Computed values

PET-OMAD-S+D3(BJ) (machine-learned potential) run on Bi₂Sb₂SeS₃Te₂ in Pm finished: volume per atom = 26.0 Å³/atom
GFN1-xTB (tight binding) run on rocksalt SiC finished: volume per atom = 9.2 Å³/atom [measured: SiC (R3m): volume = 10.33 Å³/atom (diffraction)]
r2SCAN+rVV10 run on Fe₂PCl in P4mm (remark: doubtful) finished: volume per atom = 16.1 Å³/atom
WC run on CsKGe2I6 in R3m finished: volume per atom = 39.6 Å³/atom
MACE-MPA-0 (machine-learned potential) run on Si3Ge3N8 in C2 finished: volume per atom = 10.7 Å³/atom
PBE run on GaAl2N3 in Cm finished: volume per atom = 11.0 Å³/atom
PET-OMAD-S (machine-learned potential) run on Ga₅InP₃As₃ in Cm finished: volume per atom = 22.2 Å³/atom
EAM (force field) run on Ag in R3̄m finished: volume per atom = 17.2 Å³/atom [measured: Ag (Fm-3m): volume = 16.87 Å³/atom (diffraction)]
PET-OMat-S (machine-learned potential) run on In2GaAlS6 in R3 finished: volume per atom = 20.4 Å³/atom
PET-OMat-S (machine-learned potential) run on cubic CdS in F4̄3m finished: volume per atom = 26.2 Å³/atom [measured: volume = 24.81 Å³/atom (diffraction)]
EAM (force field) run on Pb₂Pd in I4/mcm (remark: doubtful: it relaxed to a cell whose proportions differ from the given one's by over 8%) finished: volume per atom = 25.1 Å³/atom [measured: volume = 22.95 Å³/atom (diffraction)]
PBEsol run on Na6AsPS4Se4 in P1 finished: volume per atom = 22.6 Å³/atom
r2SCAN run on WTiO₄ in Pc finished: volume per atom = 10.1 Å³/atom
PET-MAD-S 1.6 (machine-learned potential) run on HfTiSi4 in Amm2 finished: volume per atom = 15.1 Å³/atom
MACE-MPA-0 (machine-learned potential) run on LaZn₂CP in P4mm finished: volume per atom = 18.3 Å³/atom
r2SCAN run on rock-salt LuBi in Fm-3m finished: volume per atom = 29.9 Å³/atom